A neutral Li interstitial in InAl2NP2 (space group I-4m2) (30-atom cell) was studied in HSE06, where its calculated largest energy gap near the Fermi level equals 0.838 eV and its calculated ε(lowest unoccupied) − ε(highest occupied) equals 0.000 eV.

A P_O center (5-fold site) in Ba₂LaNbO₆ (space group C2/m) (1 in 24) was studied in HISS (remark: doubtful), where its calculated largest energy gap near the Fermi level equals 1.912 eV.

orthorhombic perovskite YScO₃ was studied in TASK, where its calculated largest energy gap near the Fermi level equals 5.838 eV and its calculated ε(lowest unoccupied) − ε(highest occupied) equals 5.838 eV. When YScO3 (phase not stated) is measured, the band gap is 5.8 eV (film, co-sputtered on Ge).

Within LDA, a freestanding sheet of ZrS₂Br₂ is found to have a calculated largest energy gap near the Fermi level of 1.465 eV and a calculated ε(lowest unoccupied) − ε(highest occupied) of 1.465 eV.

Within HSE06, a Ca_Cu center in Cu₂HgSnTe₄ (space group I-42m) (1 in 8) is found to have a calculated largest energy gap near the Fermi level of 0.302 eV and a calculated ε(lowest unoccupied) − ε(highest occupied) of 0.000 eV.

A neutral V_As center (next to 2 Al and 2 In) in In₃AlAs₄ (space group Amm2) (32-atom cell) was studied in DD-PBE0, where its calculated largest energy gap near the Fermi level equals 0.319 eV, its total magnetic moment per cell equals 0.999 μ_B and its max. atomic spin moment ms equals 0.074 μ_B.

Within r2SCAN, a Sn_Ni center in wolframite-type NiMoO₄ (space group P2/c) (1 in 4) (remark: not the ground state) is found to have a calculated largest energy gap near the Fermi level of 0.988 eV and a calculated ε(lowest unoccupied) − ε(highest occupied) of 0.000 eV. When undoped NiMoO4 (P2/c) is measured, the band gap is 1.7 eV (polycrystal, 295 K, optical reflectance edge).

wolframite-type GaTaO₄ was studied in PBEsol0, where its calculated largest energy gap near the Fermi level equals 5.859 eV and its calculated ε(lowest unoccupied) − ε(highest occupied) equals 5.859 eV. In the lab, GaTaO4 (P2/c) shows a band gap of 4.61 eV (powder, diffuse reflectance).